DFT-PBE predicts that Ni3Fe2Mn (No. 10) (+3% equibiaxial strain in (001)) has a calculated bandgap energy of 0.00 eV. DFT-r2SCAN gives Mn3CoFe3 (No. 8) ((100) in-plane biaxial strain of +1%, no out-of-plane cell relaxation) (remark: doubtful) a calculated bandgap energy of 0.00 eV. DFT-PBEsol gives lonsdaleite (C) (No. 194) a calculated bandgap energy of 3.05 eV. Experimentally, C (diamond, Fd-3m) has a band gap of 5.4 eV (0 K). DFT-PBE gives Ga2CoO4 (No. 227) ([110] axis strained by +2%, remaining dimensions unchanged) a calculated bandgap energy of 0.69 eV. Measurements on unstrained Ga2CoO4 (spinel, Fd-3m) find an optical gap of 3.55 eV (single crystal, pseudo-direct, optical absorption). PBE+D3(BJ) gives rhombohedral Sb2Se3 a calculated bandgap energy of 0.00 eV. In experiments on Sb2Se3 (phase not stated), the band gap is 1.2 eV (direct, approximate). GLLB-SC predicts that Al2Ga2InYP6 (No. 8) (-1.6% equibiaxial strain in (010)) has a calculated bandgap energy of 2.25 eV. DFT-r2SCAN gives GaAgSr2O4 (No. 123) (under +3% shear between [110] and [001]) a calculated bandgap energy of 1.84 eV. vdW-DF-C09 predicts that ordered Hf0.5Ti0.5Ge (No. 65) (uniaxial [010] strain of +3%) has a calculated bandgap energy of 0.00 eV. DFT-PBEsol gives LuRuB (P-62m) (-1% biaxial strain in the (0001) plane) a calculated bandgap energy of 0.00 eV. DFT-PBE gives MoSSe (P-3m1) a calculated bandgap energy of 0.60 eV. As measured, MoSSe (P3m1) has an optical gap of 1.78 eV (film, 1 layer, 0 K, photoluminescence of the neutral exciton). DFT-PBEsol gives Ni3NdC (No. 221) a calculated bandgap energy of 0.00 eV. DFT-r2SCAN predicts that Mn2YGe2C (No. 123) (AFM, alternating (001) planes) has a calculated bandgap energy of 0.00 eV. GW (G0W0 from PBE) gives Al3SbAs2 (No. 119) a calculated bandgap energy of 1.77 eV. DFT-PBE gives an isolated sheet of MoSe2 (uniaxial strain ε_xx = -0.5%, x ∥ shortest lattice vector) a calculated bandgap energy of 1.46 eV. HSE06@PBE predicts that ordered Si0.5Ge0.25Sn0.25 (No. 115) (uniaxial [001] strain of -3%) has a calculated bandgap energy of 0.55 eV. DFT-PBE predicts that ordered In0.25Ga0.25Al0.5P (No. 160) ((0001) in-plane biaxial strain of -3%, no out-of-plane cell relaxation) has a calculated bandgap energy of 0.98 eV. GW (G0W0 from PBE) gives GeSi5 (No. 156) (at a pressure of 3 GPa) a calculated bandgap energy of 0.90 eV. WC gives ZnSe a calculated bandgap energy of 1.00 eV. In the lab, ZnSe (F-43m) shows a band gap of 2.58 eV (298 K). DFT-PBEsol gives KTe2Se6 (No. 166) a calculated bandgap energy of 0.00 eV. HSE06@PBE gives ordered GaP0.8As0.2 (No. 44) (fixed Al5P4As cell) a calculated bandgap energy of 2.08 eV. Experiment gives unstrained GaP0.8As0.2 (alloy, F-43m) a band gap of 2.2 eV (300 K). PBE0 gives PbCsClBr2 (No. 123) a calculated bandgap energy of 2.77 eV. When PbCsClBr2 (alloy, Pnma) is measured, the band gap is 2.59 eV. HSE06@PBE gives ordered Mg0.125Cd0.5Zn0.375O (No. 6) (uniaxial [001] strain of -2.4%) a calculated bandgap energy of 1.82 eV. revPBE predicts that FeNi (No. 221) has a calculated bandgap energy of 0.00 eV. PBE0@PBE gives ordered Ga0.5Al1.5O3 (No. 148) (uniaxial [11-20] strain of +2%) a calculated bandgap energy of 6.92 eV. In experiments on Ga0.5Al1.5O3 (alloy, R-3c), the band gap is 7.88 eV (film, XPS energy-loss onset). GW (G0W0 from PBE) gives BeGeP2 (No. 122) a calculated bandgap energy of 1.55 eV. DFT-r2SCAN predicts that Ta3VO10 (Pm) (-1% uniaxial strain along [100]) has a calculated bandgap energy of 1.69 eV. DFT-PBEsol predicts that Hf2GeO6 (No. 164) (fixed Hf2SnO6 cell) has a calculated bandgap energy of 1.59 eV. HSE06@PBE gives AlBN2 (R3m) (+2% biaxial strain in the (0001) plane, other dimensions held) a calculated bandgap energy of 4.51 eV. DFT-PBEsol predicts that ordered Ge1.5Si1.5N4 (No. 146) ((0001) in-plane biaxial strain of -3.6%, no out-of-plane cell relaxation) has a calculated bandgap energy of 3.48 eV. DFT-PBE predicts that Fe2LaGe2 (No. 139) has a calculated bandgap energy of 0.00 eV. Measurements on Fe2LaGe2 (I4/mmm) find a band gap of 0 eV (a metal, no gap). HSE06@PBE predicts that an isolated sheet of PtSSe has a calculated bandgap energy of 2.25 eV. DFT-r2SCAN gives BaCd2S3 (Cmmm) (remark: doubtful: so small a gap may close between the k-points) a calculated bandgap energy of 0.10 eV.